Computed values

Q: What does HSE06 give for KBaSb [F-43m]?
A: The volume per atom is 46.6 Å³ per atom.

Q: What does LDA give for VSiGe [P3<sub>2</sub>12, trigonal]?
A: The volume per atom is 13.1 Å³ per atom.

Task: estimate the r2SCAN result for Ca<sub>2</sub>Rh<sub>2</sub>Mg [Immm, orthorhombic].
Answer: volume per atom 21.3 Å³ per atom

Task: estimate the PET-OMAD-S (machine-learned potential) result for LiIn<sub>2</sub>SbTe<sub>2</sub> [I-4m2, tetragonal].
Answer: volume per atom 33.1 Å³ per atom

Q: What does PBEsol give for HfTiSi<sub>2</sub>O<sub>8</sub> [C222, orthorhombic] (-1.5% uniaxial strain parallel to [010])?
A: The volume per atom is 10.6 Å³ per atom.

Task: estimate the HSE06 result for AuCdAlTe3 [Cm].
Answer: volume per atom 31.8 Å³ per atom

Task: estimate the PBEsol result for B2 NiAl.
Answer: volume per atom 11.7 Å³ per atom
Measurements on it find a volume of 11.96 Å³/atom (diffraction).

Task: estimate the PBEsol result for MnCuP4 [P2/m].
Answer: volume per atom 13.4 Å³ per atom